RS-DDH run on PbHfO3 (R3c), Ag substituting for Pb, 1 in 6 finished: calculated widest gap near the Fermi level = 3.186 eV, calculated gap between filled and empty levels = 1.257 eV, net spin moment of the cell = 1 μB, largest spin moment on one atom = 0.227 μB; vs measured: undoped PbHfO3 (perovskite, Pbam): band gap 3.4 eV (optical measurement)
HSE12 run on SnSi11 (No. 21) finished: calculated widest gap near the Fermi level = 1.258 eV, calculated gap between filled and empty levels = 1.258 eV
vdW-DF-C09 run on monoclinic La2SiO5 finished: calculated widest gap near the Fermi level = 4.595 eV, calculated gap between filled and empty levels = 4.595 eV; vs measured: optical gap 4.94 eV (undoped, indirect Tauc plot, diffuse reflectance)
HSE06 run on CdAs2 (P41212), neutral H interstitial, 24-atom cell finished: calculated widest gap near the Fermi level = 1.100 eV, calculated gap between filled and empty levels = 0.000 eV; vs measured: undoped CdAs2 (tetragonal, I4122): band gap 1.0 eV
HISS run on Rb2NaHoF6 (No. 87) finished: calculated widest gap near the Fermi level = 8.651 eV, calculated gap between filled and empty levels = 8.651 eV, largest spin moment on one atom = 3.932 μB
HSE06 run on beta′-MoO3 (P21/c) (remark: doubtful) finished: calculated widest gap near the Fermi level = 2.703 eV, calculated gap between filled and empty levels = 2.703 eV; vs measured: MoO3 (orthorhombic alpha-MoO3, Pnma): band gap 3.2 eV
HSE06 run on Fr2MgS2 (No. 72) finished: calculated widest gap near the Fermi level = 3.148 eV, calculated gap between filled and empty levels = 3.148 eV
BEEF-vdW run on K5PdO2Br (No. 123) finished: calculated widest gap near the Fermi level = 0.591 eV, calculated gap between filled and empty levels = 0.591 eV
HSE06 run on Cs2PoI6 (No. 225), Hf(Po), 1 in 4 finished: calculated widest gap near the Fermi level = 2.291 eV, calculated gap between filled and empty levels = 2.291 eV
PBEsol run on Cd7HgS2Se6 (No. 156), Va(Cd)⁰ (site 2 of 3), 32-atom cell (remark: doubtful: the moment doesn't fit the electron count, so bands are partly filled on this k-mesh) finished: calculated widest gap near the Fermi level = 0.569 eV, calculated gap between filled and empty levels = 0.000 eV
HSE06 run on Tl3CO3F (P63/m), In substituting for Tl, 1 in 12 finished: calculated widest gap near the Fermi level = 2.640 eV, calculated gap between filled and empty levels = 2.640 eV
HSE06 run on Ga6AlBAs8 (No. 6), B(As)⁰ (site 7 of 8), 32-atom cell finished: calculated widest gap near the Fermi level = 0.661 eV, calculated gap between filled and empty levels = 0.000 eV